Calculated properties

| Formula | Space group | Case | Theory | Remark | Result | experiment |
|---|---|---|---|---|---|---|
| zinc-blende AlSb | - | - | PBE+D3(BJ) | - | incompressibility 56 GPa | bulk modulus = 58.2 GPa (zincblende) |
| TaNbO5 | C2/m | Nb_Ta^{0}, 28-atom cell, chemical potentials of the pure elements | GGA-PBE | - | formation energy 0.58 eV | - |
| LaRe2SiC | Cmcm | - | GGA-PBE | - | theoretical bandgap energy 0.00 eV | - |
| B2 YRh | - | - | GGA-PBEsol | - | E_f -0.83 eV per atom | formation enthalpy = -152 kJ/mol, or -0.789 eV/atom (298 K, high temperature calorimetry) |
| beta-SnTe | - | - | GGA-PBE | doubtful: so small a gap may close between the k-points | theoretical bandgap energy 0.02 eV | band gap = 0.18 eV (NaCl type, at L) |
| hP12-WB2 | - | Ta_W, 25% Ta-doped | rSCAN | doubtful: the average over energy may be far from the value at the Fermi level itself, and can even change the other way | density of states within about 0.4 eV of the Fermi energy 0.262 states/eV per atom | - |
| wurtzite AlN(11-20) slab | - | 7.8 Å thick layer | PBE+D3 | - | IP 5.61 eV | AlN (P63mc): ionisation energy = 9.5 eV (air-exposed epitaxial film, unchanged after sputter and anneal, synchrotron ARUPS) |
| Ti3Co3SiGe2 | P-6 | - | LDA | - | E_f -0.76 eV per atom | - |
| KYCdAs2 | Cmc2_1 | - | AM05 | - | directionally averaged hole effective mass (harmonic mean) 0.362 m₀ | - |
| delta′-NbN(10-10) slab | P6_3/mmc | 7.7 Å thick layer | GGA-PBE | - | vacuum work function 3.59 eV | NbN (phase not stated): work function = 3.92 eV |
| Hf3ZrO8 | Amm2 | V_Hf^{0} (site 1 of 2), cell size N_atoms = 24 | GGA-PBEsol | - | average displacement of first-nearest-neighbor atoms away from the defect site 0.271 Å; maximum host-atom displacement 0.357 Å | - |
| Ti2CN | Pmmn | - | PET-OMAD-S (machine-learned potential) | - | E_f -1.50 eV per atom | - |
| InGaSeTe | P3m1 | two-dimensional (2D) nanosheet, 1 ML | PBEsol+D3(BJ) | doubtful | IP 5.13 eV | - |
| GaAl2As3(100) slab | I-4m2 | 4.0 Å thick layer | HSE06 | - | IP 5.96 eV | - |
| YAl7N8 | Cmmm | - | GGA-PBEsol | - | unit cell dimension a 5.915 Å; cell length b 8.313 Å; lattice parameter c 5.942 Å | - |
| BAlAsSb(11-20) slab | P3m1 | 3.8 Å thick layer | GGA-PBEsol | - | theoretical bandgap energy 0.72 eV | - |
| TaNb3N4 | Imm2 | V_Nb^{0} (site 1 of 2), 32-atom cell, chemical potentials of the pure elements | GGA-PBEsol | - | formation energy 2.38 eV | - |
| TiSSe | P3m1 | two-dimensional (2D) nanosheet, 2L | PBE+D3(BJ) | - | vacuum work function 5.41 eV | - |
| SiGeC2(100) slab | P-4m2 | 7.9-Å-thick slab passivated with hydrogen | GGA-PBEsol | - | IP 4.75 eV | - |
| Heusler MnCo2Si | - | - | MACE-MPA-0 (machine-learned potential) | - | V/N 11.0 Å3/atom | volume = 11.09 Å³/atom (diffraction) |
| GeSi2C2Sn | Cm | - | MS2 | - | density of states within about 0.4 eV of the Fermi energy 0.158 states/eV per atom | - |
| InGa2AlO6 | Cm | V_Ga^{0} (6-fold site), cell size N_atoms = 30 | RPBE+D3 | - | total magnetization of the cell 2.999 Bohr magnetons; maximum spin magnetic moment on a single atom 0.541 Bohr magnetons | - |
| SnO | - | two-dimensional (2D) nanosheet | HSE06 | doubtful: the cells may differ in a second way, such as a distortion that only some of them made, so their differences needn't come from the stated change | IP 5.94 eV | - |
| HfZrN2 | P-6m2 | - | PET-MAD-S 1.6 (machine-learned potential) | - | Voigt–Reuss–Hill shear modulus 172.8 GPa; modulus of elasticity (Hill average) 412.4 GPa; C11 463.9 GPa; C12 87.05 GPa; C13 101.0 GPa; C33 517.4 GPa | - |
| NaLiGa8(010) slab | C2/m | 4.2 Å thick layer | r2SCAN+D3(BJ)-ATM | doubtful: it includes the strain energy of another functional's geometry | surface energy γ 0.76 J m⁻² | - |
| Ti3Co2NiSi3(110) slab | Amm2 | 3.5 Å thick layer | MACE-MPA-0 (machine-learned potential) | - | surface energy γ 2.29 J m⁻² | - |
| BaHfAl4 | F-43m | Ta_Hf, substitution level 1/4 | GGA-PBE | - | density of states within about 0.4 eV of the Fermi energy 0.589 states/eV per atom | - |
| Ta2O5 | Pmmn | (010) surface, 19.5 Å film | GGA-PBEsol | - | surface energy γ 0.77 J m⁻² | - |
| MgCdZn4O6 | P3m1 | - | GGA-PBE | doubtful: it includes the strain energy of another functional's geometry | E_f -1.51 eV per atom | - |
| Cu | - | (111) film, about 10 Å thick, with In for the outermost Cu | LDA | - | theoretical bandgap energy 0.00 eV | - |
| Ru2ZnSi | P4/mmm | (110) surface, 4.1 Å film | WC | doubtful: it includes the strain energy of another functional's geometry | surface energy γ 2.31 J m⁻² | - |
| NaMnO2 | P2/c | Zn_Mn, substitution level 1/8 | GGA-PBE | - | theoretical largest spacing between adjacent energy levels near the Fermi level 0.217 eV; theoretical highest occupied to lowest unoccupied eigenvalue gap 0.217 eV | - |